At the MACE-MPA-0 (machine-learned potential) level, Mo2CuCo (P3m1) shows a volume of 14.0 Å3/atom.
According to r²SCAN, cubic tungsten dioxide (WO$_{2}$) (Pa-3) has a volume of 10.2 Å3/atom. As measured, WO2 (P21/c) has a volume of 11.09 Å³/atom (diffraction).
At the PBEsol level, monoclinic Al$_{4}$GaP$_{5}$ (Cm) shows a volume of 20.4 Å3/atom.
According to LDA, hexagonal AlHf$_{2}$Be$_{2}$Sb (P-6m2) has a volume of 15.6 Å3/atom.